GFN1-xTB (tight binding) predicts that rock salt silver bromide (Fm$\bar{3}$m) (+1% biaxial strain in the (111) plane, other dimensions held) (remark: without LO-TO splitting) has a highest optical phonon frequency at Γ of 56 1/cm. Measurements on unstrained AgBr (Fm-3m) find a highest zone-centre phonon of 79 cm⁻¹ (290 K, far-infrared reflection).

HSE06@PBE gives trigonal AlB$_2$N$_2$P (P3m1) a calculated minimum direct energy gap of 2.241 eV.